KFe(SO4)2·H2O (P21/m): calculated and measured properties

Volume
- calculated, r²SCAN+U: 12.05 Å³/atom
- calculated, r²SCAN+rVV10: 11.62 Å³/atom
- measured: 11.94 Å³/atom (diffraction)

Density
- calculated, r²SCAN+U: 2.8 g/cm³
- calculated, r²SCAN+rVV10: 2.91 g/cm³
- measured: 2.839 g/cm³ (krausite, calculated from X-ray cell)
- measured: 2.84 g/cm³ (krausite, specific gravity)
- measured: 2.85 g/cm³ (krausite)